Task: estimate the DFT-r2SCAN result for BaSi2 [P4332] (+1.5% biaxial strain in the (001) plane).
Answer: mass density 4.129 g/cc, ⟨d_NN⟩ 2.767 Å, shortest center-to-vertex distance in the Si coordination polyhedron 2.460 Å, longest center-to-vertex distance in the Si coordination polyhedron 2.474 Å and strain component in the direction normal to (001) -1.156 %
In experiments on unstrained BaSi2 (orthorhombic BaSi2 type, Pnma), the density is 3.68 g/cm³.

Task: estimate the DFT-r2SCAN result for SnNi₄Pt₃ [C2/m].
Answer: mass density 14.54 g/cc, ⟨d_NN⟩ 2.602 Å, cell parameter a 8.127 Å, cell parameter along the b axis 3.878 Å, lattice parameter c 7.736 Å and β (conventional cell) 118.5 deg

Q: What does DFT-PBEsol give for RhIrFe₂Al₄ [P4/mmm]?
A: The mass density is 8.610 g/cc, the ⟨d_NN⟩ is 2.524 Å, the cell parameter a is 4.125 Å, the lattice parameter c is 5.833 Å and the mean Al-site bond distance (CN = 8) is 2.526 Å.

Task: estimate the DFT-PBEsol result for Pd₃LuB [Pm3̄m] (remark: doubtful).
Answer: mass density 11.09 g/cc, ⟨d_NN⟩ 2.289 Å, cell parameter a 4.229 Å and mean Lu-site bond distance (CN = 12) 2.990 Å
In the lab, it shows a = 4.09 Å (diffraction).